DFT results

| Crystal | Symmetry | Method | Volume [Å^3/atom] | measured |
|---|---|---|---|---|
| La6HfSc2 | Immm | DFT (PBEsol) | 29.7 | - |
| Mg4CuSe5 | Immm | DFT (PBEsol) | 19.5 | - |
| Be2Zn2TeSe3 | Pm | PET-MAD-S 1.6+D3(BJ) (machine-learned potential) | 20.8 | - |
| NaCl-type thulium monosulphide | - | r2SCAN meta-GGA | 21.3 | - |
| Hf4IrAuSi4 | P4/m | DFT (PBEsol) | 16.2 | - |
| strontium pyroniobate | Cmcm | DFT (PBEsol) | 13.8 | Sr2Nb2O7 (Cmc21): volume = 13.58 Å³/atom (diffraction) |
| Ga3N2P | Imm2 | r2SCAN+D3(BJ) | 13.8 | - |
| TaNb5Te8 | Pm | DFT (PBEsol) | 25.1 | - |
| Zr4CuGa | P4/mcc | r2SCAN meta-GGA | 19.8 | - |
| Sc6AgTe2 | P-62m | r2SCAN meta-GGA | 22.6 | Sc6AgTe2 (Pnma): volume = 23.34 Å³/atom (diffraction) |
| TaNb2Mo3 | Cmmm | r2SCAN meta-GGA | 16.7 | - |
| Ru6GaGe | P-6m2 | rev-vdW-DF2 | 14.1 | - |
| MgPd3P | P21/m | PET-MAD-S 1.6 (machine-learned potential) | 15.6 | - |
| Ag3Pt4 | I4/mmm | MACE-MPA-0 (machine-learned potential) | 16.5 | - |
| InAl4Sb5 | Imm2 | DFT (PBEsol) | 30.3 | - |
| Hf2Zn2Ga | P4/mbm | DFT (PBEsol) | 17.1 | - |
| Zn2CuAg | Imma | SevenNet-0 (machine-learned potential) | 14.9 | - |
| Ag2CrGaF8 | Cmmm | DFT (PBEsol) | 14.1 | - |
| MgHgZn2Se2S2 | Cm | DFT (PBEsol) | 23.1 | - |
| Cs4Sn3PbBr12 | I4/m | r2SCAN meta-GGA | 39.6 | - |
| disodium peroxide | P-6m2 | HSE06 hybrid DFT | 12.7 | NaO (P-62m): volume = 12.48 Å³/atom (diffraction) |
| Ti2CrSi2 | P4/mbm | HSE06 hybrid DFT | 13.8 | - |
| Pt4NiCu5 | C2/m | DFT (PBEsol) | 12.8 | - |
| Mo2MnCr2Fe | C2/m | r2SCAN meta-GGA | 12.4 | - |